Calculated properties

Calculations on a Te substitutional on Br (Te_Br) in CaNaClBr₂ (space group Cmcm, orthorhombic) (1 in 12) with HSE06 yield a cell length a of 4.215 angstrom, a unit-cell edge length b of 13.73 angstrom, a c of 10.08 angstrom, a mean dopant-site bond length (CN = 2) of 3.143 angstrom and a per-atom volume change ΔV/V0 of 2.398 %. Calculations on NbMoSi2C4 (space group P3m1) with rev-vdW-DF2 yield a DOS within ~0.4 eV of EF of 0.473 states/eV per atom. Calculations on a neutral missing P atom (V_P) in Bi₂Pt₇CaP₂ (space group I4/mmm, tetragonal) (24-atom cell, from the pure elements) with r²SCAN yield a formation energy of 3.4 eV. Calculations on Cu substituting for Mg in AlB2-type MgB2 (space group P6/mmm) (4.17% Cu) with SCAN+rVV10 (remark: doubtful: the k-mesh, or the interpolation on it, may be too coarse) yield a DOS within ~0.4 eV of EF of 0.204 states/eV per atom. With HSE06, we obtain for a Sb substitutional on Te (Sb_Te) (next to 4 Cd) in Cd₅MgS₄Te₂ (space group P3m1, trigonal) (1 in 8) (remark: doubtful: it includes the strain energy of another functional's geometry) a substitution energy of 1.7 eV. Calculations on La₂Sb (110) (space group Pnma, orthorhombic) (8.1 Å film) with r²SCAN yield a mean nearest-neighbor separation of 3.236 angstrom, a slab thickness d between the centres of the outermost atoms of 7.528 angstrom and a minimum interatomic distance of 3.173 angstrom. With PBEsol+SOC, we obtain for InPd₂Np₂ (100) (space group P4/mbm, tetragonal) (7.5 Å film) (remark: not the ground state) a γ_surf of 1.5 J m⁻². Calculations on In₆GaAlN₆As₂ (space group Cm, monoclinic) with LDA (remark: doubtful: it includes the strain energy of another functional's geometry) yield a formation energy of -0.2 eV atom⁻¹. Calculations on a neutral missing Ga atom (V_Ga) in Ga₂Pt₉Ta (space group P4/mmm, tetragonal) (24-atom cell, from the pure elements) with r²SCAN yield a formation energy of 2.4 eV. Calculations on Au substituting for Fe in WFeCo2 (space group P4/mmm) (1 in 8) with SevenNet-0 (machine-learned potential) yield a substitution energy of 2.1 eV. Calculations on a neutral missing Ni atom (V_Ni) in AlNiSc₂ (space group Pmm2, orthorhombic) (32-atom cell, from the pure elements) with r2SCAN+rVV10 yield a formation energy of 1.6 eV. With PET-OMat-S (machine-learned potential), we obtain for NiHf₆Se₂ (space group P-62m, hexagonal) a frequency of the lowest Γ-point optical mode (negative values denote imaginary frequencies) of 69.22 cm⁻¹. With HSE06, we obtain for PdTl₂Br₄ (space group P4/mmm, tetragonal) a calculated E_gap (HOMO-LUMO) of 1.672 eV. With PBEsol, we obtain for Bi₂Ba₅O₂ (space group C2/m, monoclinic) a formation energy of -1.7 eV atom⁻¹. Calculations on BiInS₂ (010) (space group C2/m, monoclinic) (7.4 Å film) with HSE06 yield a calculated bandgap energy of 0.4 eV. Calculations on pyrite LiO₂ with MACE-MPA-0 (machine-learned potential) yield a volume per atom of 10 Å^3/atom. As measured, LiO2 (Fm-3m) has a volume of 8.59 Å³/atom (diffraction). With PBEsol, we obtain for GaInAl₂Cu₄O₈ (space group C2/m, monoclinic) a bulk elastic modulus of 164 GPa. Calculations on SnAg₆Sb (space group P-6m2, hexagonal) with PBEsol (remark: doubtful) yield a mixing enthalpy with respect to P63/mmc Ag₃Sn and P63/mmc Ag₃Sb of 0.576 meV per atom. Calculations on Al₂CuPd (110) (space group Fm-3m, cubic) (10.6 Å film) with r2SCAN+SOC yield a work function φ of 4.8 eV. Calculations on a two-dimensional crystal of Po₃Bi₂ (space group R-3m, rhombohedral) (1 layer) with rev-vdW-DF2 yield a hole conductivity effective mass (directional harmonic mean) of 0.198 m_e. Calculations on an As substitutional on P (As_P) (next to 2 Pd and 2 Si) in PdSi₂P₃ (space group Imm2, orthorhombic) (1 in 15) with r2SCAN+SOC yield a DOS within ~0.4 eV of EF of 0.137 states/eV per atom. With PBEsol, we obtain for PdCu₃Ir₄ (space group C222, orthorhombic) a calculated bandgap energy of 0.0 eV. Calculations on a neutral In-on-Te antisite defect (In_Te) (site 4 of 6) in a sheet of In₂BiSbTe₆ (20-atom cell) with r²SCAN (remark: doubtful) yield a work function φ of 4.8 eV. Calculations on PdPtHfMg (space group F-43m, cubic) with PET-OMat-S (machine-learned potential) yield a frequency of the lowest Γ-point optical mode (negative values denote imaginary frequencies) of 79.32 cm⁻¹.